Simulation summary

With HSEsol, we obtain for Ti<sub>2</sub>MgBi<sub>2</sub>PbO<sub>9</sub> in P1 a computed E<sub>g</sub> (direct) of 4.09 eV, a computed E<sub>gap</sub> with SO coupling of 2.98 eV and a crystal density of 7.54 g/cc.
With HSE06, we obtain for tin dioxide in C2/m a computed E<sub>g</sub> (direct) of 3.04 eV. In experiments on SnO2 (P42/mnm), the band gap is 3.6 eV (300 K, optical).
Calculations on CdAlAsSe in P3m1 with r²SCAN yield a computed E<sub>g</sub> (direct) of 1.64 eV.
With HSE06, we obtain for ULi<sub>3</sub>O<sub>3</sub>N in Imm2 a computed E<sub>g</sub> (direct) of 3.31 eV.
Calculations on SnOHN in Cmc2<sub>1</sub> with HSE06+D3 yield a computed E<sub>g</sub> (direct) of 2.04 eV, a crystal density of 5.89 g/cc and a decomposition energy (negative if stable) of 197 meV/atom.
With HSE06, we obtain for Si<sub>2</sub>CN<sub>4</sub> in Aea2 a computed E<sub>g</sub> (direct) of 5.82 eV.
With r2SCAN+rVV10, we obtain for monazite-type CaSO4 in P21/c a computed E<sub>g</sub> (direct) of 7.22 eV.
With HSE06, we obtain for barium oxide in P6<sub>3</sub>/mmc a computed E<sub>g</sub> (direct) of 3.51 eV, a crystal density of 5.16 g/cc and a decomposition energy (negative if stable) of 14 meV/atom. When BaO (NaCl type, Fm-3m) is measured, the smallest direct gap is 3.98 eV (single crystal, 2 K, direct gap at X point). When BaO (rock salt, Fm-3m) is measured, the density is 5.992 g/cm³ (298 K, X-ray density).
With HSE06, we obtain for NbAcO<sub>4</sub> in P2<sub>1</sub>/c a computed E<sub>g</sub> (direct) of 5.81 eV.
With r²SCAN, we obtain for BiAl2S4 in P4/nnc a computed E<sub>g</sub> (direct) of 3.08 eV and a computed E<sub>gap</sub> with SO coupling of 2.01 eV.
Calculations on SnGaAg<sub>4</sub>CsAs<sub>4</sub>Se<sub>12</sub> in I-4 with HSE06 yield a computed E<sub>g</sub> (direct) of 1.68 eV and a computed E<sub>gap</sub> with SO coupling of 1.58 eV.
Calculations on Si2ON2 in Pbcn with HSE06 yield a computed E<sub>g</sub> (direct) of 6.70 eV.
Calculations on Cu2SiTe3 in Cc with HSE06 yield a computed E<sub>g</sub> (direct) of 1.06 eV, a crystal density of 5.66 g/cc and a decomposition energy (negative if stable) of -5 meV/atom. In the lab, Cu2SiTe3 (cubic) shows a density of 5.47 g/cm³ (possibly tetragonal).
Calculations on B<sub>4</sub>O<sub>3</sub>N<sub>2</sub> in P1 with HSE06 yield a computed E<sub>g</sub> (direct) of 6.41 eV.
With HSEsol, we obtain for SrTa2O6 in P-31m a computed E<sub>g</sub> (direct) of 6.07 eV, a computed E<sub>gap</sub> with SO coupling of 6.03 eV, a crystal density of 7.13 g/cc and a decomposition energy (negative if stable) of 32 meV/atom. As measured, SrTa2O6 (orthorhombic, Pnma) has a band gap of 4.4 eV. As measured, SrTa2O6 (phase not stated) has a band gap of 4.4 eV (powder).
With r2SCAN+U, we obtain for Cd2Ni3TeO8 in P4332 a computed E<sub>g</sub> (direct) of 1.18 eV.
Calculations on VCu<sub>2</sub>LiSe<sub>4</sub> in P-42m with r²SCAN yield a computed E<sub>g</sub> (direct) of 1.02 eV.
With HSE06, we obtain for AlSi<sub>8</sub>As in R3m a computed E<sub>g</sub> (direct) of 1.22 eV and a computed E<sub>gap</sub> with SO coupling of 0.49 eV.
Calculations on NaSnSi2As3 in P63 with HSE06 yield a computed E<sub>g</sub> (direct) of 0.46 eV and a computed E<sub>gap</sub> with SO coupling of 0.21 eV.
Calculations on Sn<sub>2</sub>Ag<sub>3</sub>Si<sub>3</sub>P<sub>6</sub> in I-43m with r2SCANh yield a computed E<sub>g</sub> (direct) of 0.71 eV, a crystal density of 4.90 g/cc and a decomposition energy (negative if stable) of -45 meV/atom.
Calculations on Ba6Sn2NI in P21/c with HSEsol yield a computed E<sub>g</sub> (direct) of 0.89 eV, a crystal density of 5.03 g/cc and a decomposition energy (negative if stable) of 49 meV/atom.
Calculations on Cu2Be13Te14 in Pm with HSE06 yield a computed E<sub>g</sub> (direct) of 1.08 eV.
With HSE06, we obtain for BiErO<sub>4</sub> in P2/c (remark: 4f levels left out) a computed E<sub>g</sub> (direct) of 2.18 eV.
With HSE06, we obtain for SiSeS in I2<sub>1</sub>2<sub>1</sub>2<sub>1</sub> a computed E<sub>g</sub> (direct) of 3.53 eV.
Calculations on gamma-indium(III) selenide in P6<sub>1</sub> with r2SCAN+rVV10 yield a computed E<sub>g</sub> (direct) of 1.50 eV. Experimentally, it has a band gap of 1.81 eV (γ).
With HSE06, we obtain for InSbSi<sub>2</sub>Se<sub>6</sub> in P-31c a computed E<sub>g</sub> (direct) of 1.22 eV.
With HSE06, we obtain for B<sub>2</sub>AsP in Pmn2<sub>1</sub> a computed E<sub>g</sub> (direct) of 1.92 eV.
Calculations on alpha-SnO in P4/nmm with r²SCAN yield a computed E<sub>g</sub> (direct) of 2.36 eV. In the lab, SnO (P4/nmm) shows a smallest direct gap of 2.5 eV.
With r2SCANh, we obtain for ScMg3Al5C6 in P31m a computed E<sub>g</sub> (direct) of 2.81 eV, a crystal density of 3.03 g/cc and a decomposition energy (negative if stable) of 134 meV/atom.
Calculations on Be<sub>2</sub>ClF<sub>7</sub> in Cc with HSE06 yield a computed E<sub>g</sub> (direct) of 5.98 eV.
With r2SCAN+U, we obtain for wolframite-type scandium tantalate in P2/c (NM calculation) a computed E<sub>g</sub> (direct) of 4.66 eV.
Calculations on Al2InAgPd2Ti3Li2 in Imm2, #44 with B3LYP yield a computed E<sub>g</sub> (direct) of 1.20 eV, a computed E<sub>gap</sub> with SO coupling of 1.17 eV, a crystal density of 5.93 g/cc and a decomposition energy (negative if stable) of 78 meV/atom.